{"compound": "MgCrHf2N4", "space_group": "I-4m2", "method": "DFT (r2SCAN)", "maximum local magnetic moment [μB]": 2.68, "μ0M [T]": 0.39, "magnitude of the spin polarisation P at the Fermi energy [%]": 6, "lowest energy among non-FM spin configurations, referenced to FM [meV per magnetic atom]": 63}
{"compound": "Be4IrV3", "space_group": "Im-3m", "method": "DFT (r2SCAN)", "maximum local magnetic moment [μB]": 1.43, "μ0M [T]": 0.10, "magnitude of the spin polarisation P at the Fermi energy [%]": 8, "lowest energy among non-FM spin configurations, referenced to FM [meV per magnetic atom]": -39.7}
{"compound": "S2SrY", "space_group": "P6_3/mmc", "method": "DFT (r2SCAN)", "remark": "the magnetic order is undecided", "maximum local magnetic moment [μB]": 0.19, "magnitude of the spin polarisation P at the Fermi energy [%]": 2}
{"compound": "2H-NbSe2", "method": "r2SCAN+D4", "remark": "the magnetic order is undecided", "maximum local magnetic moment [μB]": 0.53, "μ0M [T]": 0.15, "magnitude of the spin polarisation P at the Fermi energy [%]": 64, "lowest energy among non-FM spin configurations, referenced to FM [meV per magnetic atom]": 3}
{"compound": "Co2MnNiO6", "space_group": "R3", "method": "r2SCAN+U", "maximum local magnetic moment [μB]": 2.66, "μ0M [T]": 0.00, "lowest energy among non-FM spin configurations, referenced to FM [meV per magnetic atom]": -11}
{"compound": "Mg2Ru2Ge", "space_group": "P4/mbm", "method": "DFT (r2SCAN)", "remark": "the magnetic order is undecided", "maximum local magnetic moment [μB]": 0.30, "μ0M [T]": 0.08, "magnitude of the spin polarisation P at the Fermi energy [%]": 43, "lowest energy among non-FM spin configurations, referenced to FM [meV per magnetic atom]": 0.0}
{"compound": "Mn2O3", "space_group": "C2/c", "method": "r2SCAN+U", "maximum local magnetic moment [μB]": 3.29, "μ0M [T]": 0.00, "lowest energy among non-FM spin configurations, referenced to FM [meV per magnetic atom]": -14.7, "experiment": "Mn2O3 (Pbca): ordered moment = 3.1 μB (for Mn, 2 K, neutron powder diffraction)"}
{"compound": "B6Co6LaNi6", "space_group": "R-3m", "method": "DFT (r2SCAN)", "maximum local magnetic moment [μB]": 0.49, "μ0M [T]": 0.20, "magnitude of the spin polarisation P at the Fermi energy [%]": 30, "lowest energy among non-FM spin configurations, referenced to FM [meV per magnetic atom]": 5}
{"compound": "Hf2TiIn4", "space_group": "P4/mbm", "method": "DFT (r2SCAN)", "maximum local magnetic moment [μB]": 1.02, "μ0M [T]": 0.00, "magnitude of the spin polarisation P at the Fermi energy [%]": 0.0, "lowest energy among non-FM spin configurations, referenced to FM [meV per magnetic atom]": -24}
{"compound": "InLi2Yb", "space_group": "Fm-3m", "method": "DFT (r2SCAN)", "remark": "the magnetic order is undecided", "maximum local magnetic moment [μB]": 0.24, "μ0M [T]": 0.00, "magnitude of the spin polarisation P at the Fermi energy [%]": 0.0, "lowest energy among non-FM spin configurations, referenced to FM [meV per magnetic atom]": -2}
{"compound": "CoNaO2", "space_group": "I-42d", "method": "r2SCAN+U", "maximum local magnetic moment [μB]": 2.75, "μ0M [T]": 0.00, "lowest energy among non-FM spin configurations, referenced to FM [meV per magnetic atom]": -181}
{"compound": "CsHgNi3Se2", "space_group": "R-3m", "method": "DFT (r2SCAN)", "remark": "the magnetic order is undecided", "maximum local magnetic moment [μB]": 0.34, "μ0M [T]": 0.06, "magnitude of the spin polarisation P at the Fermi energy [%]": 57, "lowest energy among non-FM spin configurations, referenced to FM [meV per magnetic atom]": 0.0}